Q: What does optB88-vdW give for TiIr (#65)?
A: The D(E) averaged from about 0.4 eV below to about 0.4 eV above EF is 0.821 states/eV per atom.

Task: estimate the DFT (LDA) result for Mn3SnAs (#115).
Answer: D(E) averaged from about 0.4 eV below to about 0.4 eV above EF 1.150 states/eV per atom and largest atomic spin magnetic moment 2.567 μ_B

Q: What does SOGGA11 give for Fe6In5Pb (#71)?
A: The D(E) averaged from about 0.4 eV below to about 0.4 eV above EF is 0.771 states/eV per atom, the near-EF spin polarization is -40.92 %, the largest atomic spin magnetic moment is 2.046 μ_B and the ΔE_mix vs. P6/mmm FeIn and P6/mmm FePb is -26.06 meV atom⁻¹.

Task: estimate the MS-B86bl result for RuNi3Si8 (Pm-3m) (+2.4% biaxial strain in the (001) plane, other dimensions held).
Answer: D(E) averaged from about 0.4 eV below to about 0.4 eV above EF 0.238 states/eV per atom

Task: estimate the DFT (LDA) result for Ca2HfZrSb2P2 (P2/m).
Answer: D(E) averaged from about 0.4 eV below to about 0.4 eV above EF 0.216 states/eV per atom

Q: What does hybrid DFT (HSE06) give for Ca2HfZrP4 (P2/m)?
A: The D(E) averaged from about 0.4 eV below to about 0.4 eV above EF is 0.084 states/eV per atom.

Q: What does r2SCAN+D3(BJ)-ATM give for Sc3RuAl2 (P4/mmm)?
A: The D(E) averaged from about 0.4 eV below to about 0.4 eV above EF is 0.354 states/eV per atom.

Q: What does SCAN give for tetragonal MnN (+0.8% equibiaxial strain in (001))?
A: The D(E) averaged from about 0.4 eV below to about 0.4 eV above EF is 0.301 states/eV per atom and the largest atomic spin magnetic moment is 3.608 μ_B.
Experiment gives unstrained MnN (theta-MnN, tetragonally distorted NaCl type, I4/mmm) an ordered moment of 3.3 μB (for Mn, 300 K, neutron powder diffraction).

Task: estimate the hybrid DFT (HSE06) result for Ga2Al3S8 (#12).
Answer: D(E) averaged from about 0.4 eV below to about 0.4 eV above EF 0.228 states/eV per atom

Task: estimate the AM05 result for TaVIr2O8 (#71) (+1% equibiaxial strain in (001)).
Answer: D(E) averaged from about 0.4 eV below to about 0.4 eV above EF 0.423 states/eV per atom, near-EF spin polarization 31.46 % and largest atomic spin magnetic moment 1.078 μ_B

Q: What does MS-B86bl give for Sr3ZrAl2O9 (#164)?
A: The D(E) averaged from about 0.4 eV below to about 0.4 eV above EF is 0.540 states/eV per atom.

Task: estimate the hybrid DFT (HSE06) result for Zr8Co2NiPd (#89).
Answer: D(E) averaged from about 0.4 eV below to about 0.4 eV above EF 0.853 states/eV per atom

Task: estimate the DFT (PBEsol) result for Pd4Ag4AlGa (#65).
Answer: D(E) averaged from about 0.4 eV below to about 0.4 eV above EF 0.274 states/eV per atom, Voigt–Reuss–Hill shear modulus 51.93 GPa, Young's modulus (Voigt–Reuss–Hill average) 139.5 GPa, highest zone-center phonon frequency of the computed cell 306.4 cm^-1, ΔE_mix vs. I4/mmm Pd2Ag2Al and I4/mmm Pd2Ag2Ga -0.818 meV atom⁻¹ and Poisson's ratio (Hill) 0.343

Task: estimate the hybrid DFT (HSE06) result for CTiV (#164) (superlattice period 4 + 4).
Answer: D(E) averaged from about 0.4 eV below to about 0.4 eV above EF 0.456 states/eV per atom

Q: What does rev-vdW-DF2 give for Pb2SiC3 (#156)?
A: The D(E) averaged from about 0.4 eV below to about 0.4 eV above EF is 0.143 states/eV per atom.

Q: What does DFT (PBEsol) give for CuAu-I-type MnPd (under uniaxial strain of -2.25% in the [110] direction)?
A: The D(E) averaged from about 0.4 eV below to about 0.4 eV above EF is 0.567 states/eV per atom, the highest zone-center phonon frequency of the computed cell is 229.2 cm^-1, the largest atomic spin magnetic moment is 3.825 μ_B, the strain-induced change in total energy is 3.934 meV atom⁻¹ and the uniaxial stress (tension positive) is -3.634 GPa.
Experimentally, unstrained MnPd (CuAuI type, P4/mmm) has an ordered moment of 4.4 μB (for Mn, 298 K, neutron diffraction).